How well do first-principles methods describe C15H14BrNO4 (P1)?

Volume. Experiment gives 9.79 Å³/atom (150 K, diffraction). Calculations give 9.39 Å³/atom with r2SCAN+rVV10.